DFT results

Crystal, Symmetry, Case, Method, Remark, Result, experiment
BaCdF4, "Cmcm, #63", -, GGA-PBEsol, -, lowest zone-centre optic mode frequency (negative when imaginary) -101.3 cm⁻¹; mean clamped-ion dielectric constant 2.464; isotropically averaged refractive index n(λ → ∞) 1.570, -
YPdAg4, "F-43m, #216", -, GGA-PBEsol, -, direction-averaged ωp 4.671 eV; orientation-averaged ρλ product 12.32 10⁻¹⁶ Ω m²; Poisson's ratio from the Hill-averaged bulk and shear moduli 0.346; longitudinal sound speed in the polycrystalline material 4.189 km s⁻¹; isotropic aggregate VS 2.031 km s⁻¹; elastic Debye temperature θD 258.0 K, -
WMo2, "Fmmm, #69", -, GGA-PBEsol, -, volume 15 Å³ per atom, -
BiCuO2, P63/mmc, -, SevenNet-l3i5+D3(BJ) (machine-learned potential), -, Hill shear modulus 18.25 GPa; Hill-averaged Young's modulus 51.76 GPa; c11 123.1 GPa; c12 69.79 GPa; c13 100.2 GPa; c33 243.8 GPa, -
PtMn, "P4/mmm, #123", ε_biax = +0.75% in the (110) plane, SCAN, -, average DOS within approximately ±0.4 eV of the Fermi level 0.347 states/eV per atom; largest on-site spin moment 4.032 μB, "unstrained PtMn (P4/mmm): ordered moment = 4.3 μB (powder, for Mn, 295 K, neutron diffraction)"
MgIn2Se2Te2, "C2, #5", -, GGA-PBEsol, -, incompressibility 27 GPa, -
NaPtPS4, "I4/mcm, #140", at 0.5 GPa, LDA, -, volume 21 Å³ per atom, -
MgLa4Zn, "P4/mmm, #123", -, r2SCAN+D4, -, average DOS within approximately ±0.2 eV of the Fermi level 1.224 states/eV per atom, -
KSe, P-6m2, on the lattice of RbSe, MN15-L, -, calculated smallest valence-to-conduction band gap at the same k-point 1.253 eV, -
NbRe4, "I4/mmm, #139", -, r2SCAN+SOC, -, calculated band-gap energy 0.0 eV, -
InGaAlP3, "Cc, #9", -, GGA-PBEsol, -, volume 22 Å³ per atom, -
Sc3Ir2Zn, P4/mmm, -, GGA-PBEsol, -, electron-phonon resistivity at 300 K 13 μΩ·cm, -
Ta5Ru, Cmmm, -, PET-OMat-S (machine-learned potential), -, volume 17 Å³ per atom, -
CuSn2, "I4/mcm, #140", -, GGA-PBEsol, without LO-TO splitting, ω_max(Γ) 144 cm⁻¹, -
FrKI2, "R-3m, #166", ε_biax = -3% in the (0001) plane, vdW-DF-cx, -, volume 50 Å³ per atom, -
TiPtS2Se2, "P3m1, #156", uniaxially strained by -1% along [1-100], TM, doubtful: the gap is so narrow that the bands may be crossed or inverted, calculated smallest valence-to-conduction band gap at the same k-point 0.285 eV, -